Simulation summary

According to r2SCAN+rVV10, In substituting for Al in delafossite AgAlO2 [R-3m] (1 in 7) has a calculated widest gap near the Fermi level of 1.700 eV and a calculated gap between filled and empty levels of 1.700 eV. As measured, undoped AgAlO2 (R-3m) has an optical gap of 3.6 eV (powder, diffuse reflectance).

At the HSE06@PBE level, the (100) surface of Ge4Si [C2/m] (11.5 Å film, hydrogen-capped) shows a calculated band gap of 1.59 eV. When bulk Ge0.8Si0.2 (diamond, random alloy, Fd-3m) is measured, the band gap is 0.85 eV (300 K).

At the DFT-PBEsol level, the (11-20) surface of CuPt-ordered InGaP2 [R3m] (8.0 Å film) shows an ionization potential of 5.31 eV.

At the DFT-PBEsol level, the (0 0 1) facet of gamma-AlH3 (8.6 Å film) shows a surface energy of 0.91 J/m2.

At the DFT (LDA) level, a (110) thin film of Au2Al (about 9 Å thick) shows a lattice constant a of 4.676 Å, a lattice constant b of 8.743 Å, a mean distance to the nearest neighbour of 2.706 Å and a height between the outermost atoms of 7.070 Å.

At the DFT (LDA) level, the (1 1 0) facet of cubic TaW3 [Fm-3m] (6.7 Å film) shows a surface energy of 3.65 J/m2.

According to rev-vdW-DF2, a two-dimensional structure of monoclinic NiP2SnSe6 [C2] (1 layer) (remark: doubtful) has a work function of 5.17 eV.

At the PBEsol+D3(BJ) level, the (0 1 0) facet of monoclinic Ag3In2BiO6 [C2/m] (10.2 Å film) (remark: doubtful: it includes the strain energy of another functional's geometry) shows a surface energy of 1.25 J/m2.

According to PET-OMat-S+D3(BJ) (machine-learned potential), a Hf dopant on a Zr site (Hf_Zr) (3-fold site) in trigonal ZrWN2 [P3] (1 in 9) has a substitution energy of 0.16 eV.

At the PBE+D3 level, orthorhombic LaTe3 [Cmcm] (remark: doubtful: it includes the strain energy of another functional's geometry) shows a formation energy of -1.07 eV/atom.

According to DFT-PBEsol, dhcp Al [P63/mmc] (under +2% of biaxial strain in the (0001) plane) has a density of states within about 0.4 eV of the Fermi level of 0.412 states/eV per atom.

According to DFT-r2SCAN, a (110) film of CoTi (about 8 Å thick, with Zr for the outermost Ti) has a calculated band gap of 0.00 eV.